Ba4ZrSe6 in R-3c, No. 167 by r2SCAN meta-GGA -> shear modulus 24 GPa, Young's modulus 60 GPa
Sn5Sb6 in R-3m, No. 166 by DFT (PBEsol) -> shear modulus 23 GPa, Young's modulus 61 GPa
La2Ni3PdSb4 in P-4m2, No. 115 by r2SCAN meta-GGA -> formation energy -0.80 eV/atom
Zn2PtO4 in Imma, No. 74 by r2SCAN meta-GGA -> volume 11.2 Å³/atom
Bi2Mn(TeO6)(SeO4)2 in P-31c, No. 163 by r²SCAN+rVV10 -> magnetic moment 0.00 μB/atom
In5Te(1 1 1) surface in Cm, No. 8 by r2SCAN meta-GGA (remark: perhaps lowered by a distortion) -> surface energy 0.20 J/m2
α-TiCu4 by r2SCAN meta-GGA -> formation energy -0.09 eV/atom [experimental value: TiCu4 (Pnma): formation enthalpy -27.65 kJ/mol (calorimetry)]
Ir5Be3Si2 in I4/m, No. 87 by r2SCAN meta-GGA -> density 14.97 g/cm³, energy above competing phases 3 meV/atom, cohesive energy 6.39 eV/atom, states at Fermi level 0.10 per eV per atom
Li2SiTeSe2(1 0 0) surface in Cmc21, No. 36, against: water by HSE06, as a correction to r²SCAN+rVV10 -> ionisation energy by HSE06 5.90 eV, electron affinity by HSE06 3.07 eV
Ba3Sn2O7 in I4/mmm, No. 139 by HSE06 hybrid DFT -> calculated least direct gap 3.97 eV, calculated band gap with spin-orbit coupling 3.64 eV
Ca3InO in Pm-3m, No. 221 by r2SCAN meta-GGA (remark: the magnetic order is undecided) -> magnetic moment 0.06 μB/atom
NaAcN2H2 in Cm, No. 8 by an estimate of Ce³⁺'s light (PBEsol ΔSCF and a learned potential's force constants) -> estimated Stokes shift of Ce³⁺ 0.35 eV, estimated width of each of Ce³⁺'s two emission bands at 300 K 256 meV